Simulation summary

PET-OMat-S (machine-learned potential) run on HfNi2Si2(100) surface (I4/mmm, No. 139), film 3.8 angstroms in thickness finished: surface formation energy = 2.0 J m-2
PET-OMAD-S (machine-learned potential) run on TiPdGe (P-62m, No. 189) finished: V/N = 15 Å³ per atom; vs experiment: volume = 15.52 Å³/atom (293 K, diffraction)
PET-MAD-S 1.6 (machine-learned potential) run on In2AlP2Sb (P-3m1) finished: lowest optical-branch frequency at the BZ center (negative for an imaginary mode) = 56.01 cm^-1
DFT (LDA) run on sinoite (disilicon dinitride oxide), (010) face, film 11.0 angstroms in thickness finished: ionisation energy = 6.8 eV
DFT (r2SCAN) run on ε-iron monosilicide, As_Si center, 1 out of 16 (remark: doubtful: the moment doesn't fit the electron count, so bands are partly filled on this k-mesh) finished: theoretical energy gap between occupied and unoccupied states = 0.000 eV
DFT (r2SCAN) run on Hf4ZrC5(100) surface (C2/m, No. 12), film 14.1 angstroms in thickness finished: DOS near EF (about ±0.2 eV) = 0.354 states/eV per atom
B3LYP run on MnZnCl4 (C2/m, No. 12), nanosheet, 2 ML finished: theoretical energy gap = 4.5 eV
DFT (r2SCAN) run on zinc-blende CdS (F-43m), (110) surface, 12.4 Å film (remark: doubtful: it includes the strain energy of another functional's geometry) finished: surface formation energy = 0.5 J m-2
DFT-PBE run on GaInN2(11-20) surface (R-3m, No. 166), film 9.5 angstroms in thickness finished: average nearest-neighbor distance ⟨dNN⟩ = 2.043 Å, film thickness (nucleus to nucleus) = 8.578 Å, smallest interatomic separation = 1.931 Å
HSE06@PBE run on SnSiO4(110) surface (I41/amd, No. 141), film 4.6 angstroms in thickness finished: EA = 5.9 eV
optB88-vdW run on CdHgTe2 (P-4m2) finished: V/N = 37 Å³ per atom
PET-OMat-S (machine-learned potential) run on LiCo3Fe3SiGe3 (R3m, No. 160) finished: Hill-averaged shear modulus GH = 74.55 GPa, Hill-averaged Young's modulus = 191.5 GPa, C11 = 270.9 GPa, C12 = 109.9 GPa, C13 = 68.87 GPa, C33 = 296.1 GPa
rVV10 run on Pt8In2As (P4/mmm, No. 123), Ag_Pt center (site 3 of 3), with 12.5% silver finished: DOS near EF (about ±0.4 eV) = 0.306 states/eV per atom
DFT (r2SCAN) run on Si2CGe (P3m1), (11-20) surface, 8.6 Å film finished: EA = 4.5 eV
SevenNet-0+D3(BJ) (machine-learned potential) run on antimony(III) telluride (Sb2Te3) (R-3m, No. 166), nanosheet, 1-layer slab finished: cleavage energy = 0.4 J m-2
PET-OMAD-S (machine-learned potential) run on silver metagermanate (Ag2GeO3) (Pmmn, No. 59) finished: V/N = 13 Å³ per atom
DFT-PBE run on InAl2GaO6 (Cm) finished: alloy formation enthalpy from the Cm parent compounds InGa3O6 and InAl3O6 = -2.042 meV/atom
DFT-PBEsol run on Al6As3SbP2 (Cm) (remark: doubtful) finished: hole effective mass mh* harmonically averaged over directions = 0.280 m_0
DFT-PBEsol run on Ag4SeTe (Pc), (010) surface, 4.3 Å film finished: ionisation energy = 5.0 eV
DFT-PBEsol run on palladium (Pd), (110) face, film 8.2 angstroms in thickness (remark: doubtful: the average over energy may be far from the value at the Fermi level itself, and can even change the other way) finished: DOS near EF (about ±0.2 eV) = 2.328 states/eV per atom
DFT-PBE run on molybdenum phosphide (MoP) (P63/mmc, No. 194), (11-20) face, film 12.9 angstroms in thickness finished: electron work function = 4.5 eV
hybrid DFT (HSE06) run on Si5C3Ge2 (C2, No. 5) finished: theoretical Eg (direct) = 1.195 eV
DFT (r2SCAN) run on indium (In), film, in (110) orientation,, approximately 13 Å thick finished: DOS near EF (about ±0.2 eV) = 0.548 states/eV per atom
DFT-PBEsol run on Si3C2Ge (I-4m2) finished: V/N = 13 Å³ per atom